DFT results

HSE gives orthorhombic ZnCd4SSe4 (space group Imm2) (under +3% shear between [100] and [010]) a calculated direct gap Eg,dir of 1.597 eV, an E(ε) − E(0) of 0.862 meV per atom and a σ_shear of 0.341 GPa.
r²SCAN gives tetragonal BaLaCuO4 (space group I4mm) (biaxial ε∥ = +2%, (001) plane) a near-Fermi-level density of states (DOS, window half-width ≈ 0.2 eV) of 0.234 states/eV per atom, an E(ε) − E(0) of 5.335 meV per atom and a mean in-plane stress σ∥ (positive = tensile) of 3.149 GPa.
r²SCAN predicts that trigonal In4N2PSb (space group P3m1) (biaxial ε∥ = -2%, (0001) plane) (remark: doubtful) has an E(ε) − E(0) of 6.251 meV per atom.
PET-OMAD-S (machine-learned potential) predicts that HfZrCN (space group P4/mmm) has a volume of 12.0 Å3/atom.
r²SCAN gives HfPd2 (space group Immm) (on the lattice of TaPd2) a nearest-neighbor distance averaged over all atoms of 2.775 Å and an average Hf-site bond length (12 nearest neighbors) of 2.802 Å.
r²SCAN predicts that rhombohedral TiVC2 (space group R3m) has a heat of formation of -0.61 eV atom⁻¹.
Experimentally, unstrained GaAs0.4P0.6 (alloy, F-43m) has a band gap of 2.1 eV (300 K). DFT-LDA gives Ga5P3As2 (space group Imm2) (on the lattice of Al5P3As2) a calculated Eg of 1.18 eV.
Experimentally, unstrained Fe3Pt (Pm-3m) has an ordered moment of 2.7 μB (for Fe). LDA (VWN) predicts that L12-ordered Fe3Pt (biaxial ε∥ = +1.2%, (110) plane) has a near-Fermi-level density of states (DOS, window half-width ≈ 0.2 eV) of 1.234 states/eV per atom, an average Fermi velocity of 2.891 10⁵ m/s, a spin polarisation in the vicinity of the Fermi level of -46.56 % and a maximum local spin moment of 2.652 μB.